Calculated properties

- ordered In0.2Ga0.4Al0.4Sb (R3m), +2% biaxial strain in the (0001) plane: LDA calculated band gap 0.00 eV
- HfSSe (P-3m1): LDA (remark: doubtful: it includes the strain energy of another functional's geometry) ΔEf -1.50 eV/atom
- Pb4P (I4/mmm): PET-MAD-S 1.6 (machine-learned potential) Voigt–Reuss–Hill shear modulus 8.41 GPa, modulus of elasticity (Hill average) 23.06 GPa, elastic constant C11 60.40 GPa, elastic constant C12 22.16 GPa, elastic constant C13 19.66 GPa, elastic constant C33 33.94 GPa
- GaNbSe4 (P2/m), +1.6% biaxial strain in the (100) plane: PBE+D3(BJ) distance from gallium to the furthest atom in its first coordination sphere 2.774 Å, strain along the (100) plane normal -1.784 %
- Ca2SrSnF8 (P4mm): SevenNet-0+D3(BJ) (machine-learned potential) (remark: without LO-TO splitting) highest Γ-point phonon frequency 490 cm⁻¹
- cubic tantalum monocarbide: WC ΔEf -0.68 eV/atom [expt.: formation enthalpy = -34.6 kcal/mol (298 K)]
- indium oxide bromide (Pmmn), +1.5% uniaxial strain along [010]: PET-OMat-S+D3(BJ) (machine-learned potential) (remark: without LO-TO splitting) highest Γ-point phonon frequency 580 cm⁻¹
- Ge3As4 (I-43d): r2SCAN (remark: without LO-TO splitting) highest Γ-point phonon frequency 267 cm⁻¹
- ordered Hf0.5Ti0.5VO4 (Cm), +1.2% biaxial strain in the (010) plane: PBEsol atomic volume 12.0 Å3/atom
- ordered ZrSe1.5S0.5, free-standing 2D crystal: LDA ionization energy 5.80 eV
- Mn2Te3 (R-3c), -0.8% biaxial strain in the (0001) plane: r2SCAN total magnetic moment per atom 0.00 μ_B/atom
- ordered Zn3Sb1.5As0.5 (R-3m): PET-MAD-S 1.6 (machine-learned potential) ΔEf 0.05 eV/atom
- VCl2Br2 (Cm), at 3 GPa: PBE+D3(BJ) atomic volume 22.5 Å3/atom
- Ba3Ca (Fm-3m): PBEsol (remark: doubtful) mean Fermi speed 2.404 10⁵ m/s
- ordered NbAs0.5P0.5 (Imm2): PBE ΔEf -0.85 eV/atom
- diberyllium carbide (Fm-3m), -0.75% uniaxial strain along [111]: PET-OMAD-S (machine-learned potential) atomic volume 6.7 Å3/atom [expt.: unstrained Be2C (Fm-3m): volume = 6.77 Å³/atom (diffraction)]
- DyLaNi2C4 (Amm2), +1.2% biaxial strain in the (001) plane: PBEsol distance from nickel to the furthest atom in its first coordination sphere 1.978 Å, strain along the (001) plane normal -0.893 %
- InGaO3 (R32): HSE06 calculated minimum direct band gap 3.456 eV [expt.: InGaO3 (β-Ga2O3 type, C2/m): band gap = 3.3 eV (approximate)]
- Cd3Mn2Te5 (R-3m), spins alternating (10-10) planes: PBE density of electronic states g(E) within roughly 0.4 eV on either side of the Fermi level 0.267 states/eV per atom, maximum site-projected spin moment 4.346 μB
- hexagonal Gd2O3 (P-3m1), -3% uniaxial strain along [11-20]: PBEsol calculated band gap 3.00 eV [expt.: unstrained Gd2O3 (cubic, Ia-3): band gap = 5.4 eV]
- CuAlO2 (R3m): SevenNet-l3i5 (machine-learned potential) (remark: doubtful: the cell is unstable against strain in DFT) Voigt–Reuss–Hill shear modulus 13.18 GPa, modulus of elasticity (Hill average) 37.64 GPa, elastic constant C11 111.7 GPa, elastic constant C12 61.86 GPa, elastic constant C13 82.87 GPa, elastic constant C33 105.8 GPa
- ordered CdS0.2Se0.8 (R3m), +3% biaxial strain in the (001) plane, other dimensions held: PBEsol average distance from each atom to its closest neighbor 2.647 Å, minimum distance from S to its nearest neighbors 2.561 Å, distance from sulfur to the furthest atom in its first coordination sphere 2.637 Å
- Ta2Cr2TiC5 (I4/mmm): r2SCAN total magnetic moment per atom 0.49 μ_B/atom
- alpha-Sr2VO4: PBEsol atomic volume 12.8 Å3/atom [expt.: volume = 13.22 Å³/atom (diffraction)]